NiRhAl3 (space group P3m1) | DFT-PBEsol | enthalpy of formation -0.72 eV per atom
ZrSiC2 (space group P3m1) | DFT-PBE | electron effective mass 0.65 m₀
hcp nickel | WC | electronic DOS in a window of about ±0.2 eV centered on the Fermi energy 2.057 states/eV per atom | mean Fermi speed 2.099 10⁵ m/s | spin polarisation near the Fermi level -83.29 % | largest on-site spin moment 0.680 μ_B; vs measured: Ni (Fm-3m): ordered moment = 0.6 μB (for Ni, reduced to saturation at 0 K)
TaNb4P5 (space group P-6m2) | PET-OMat-S (machine-learned potential) | bulk modulus K 187 GPa
In2Ga2P3Sb (space group Amm2) | PET-OMat-S (machine-learned potential) | enthalpy of formation -0.21 eV per atom
InCr2FeO4F4, sheet | DFT-PBE (remark: not the ground state; doubtful) | work function φ 6.15 eV
hexagonal Ti3Sn, at p = 6 GPa | DFT-PBEsol | volume 16.6 A^3/atom
InGaAsSb (space group Pmm2), +2.4% biaxial strain in the (001) plane | DFT-PBE | frequency of the lowest Γ-point optical mode (negative values denote imaginary frequencies) 49.96 cm-1
Cu2HgSiSe4 (space group I-4) | PET-OMat-S (machine-learned potential) | bulk modulus K 57 GPa
ZrHfInC (space group P-6m2) | DFT (r2SCAN) | mass density 9.160 g/cc | ⟨dNN⟩ 2.496 Å | unit-cell edge length a 3.336 Å | c-axis length 14.92 Å | Hf-site bond length averaged over the 3 nearest neighbours 2.259 Å
hafnium orthosilicate (space group F-43m), at p = 1.5 GPa | DFT-PBEsol (remark: doubtful) | unit-cell edge length a 8.146 Å | ⟨dNN⟩ 1.665 Å
tetragonal lead titanium oxide (space group P4mm) | DFT-PBEsol | unit-cell edge length a 3.876 Å | mass density 7.999 g/cc | ⟨dNN⟩ 1.999 Å | closest interatomic contact involving lead 2.509 Å; vs measured: a = 3.904, c = 4.157 Å (295 K, experimental ambient value quoted from Joseph et al.), density = 7.78 g/cm³ (ceramic)